DFT results

crystal & symmetry & system & theory & ionization potential [eV] & experiment \\
\hline
wurtzite ZnO & P63mc & (10-10) surface, 11.2 Å film & PBEsol & 5.8 & ionisation energy 8 eV ((10-10) face) \\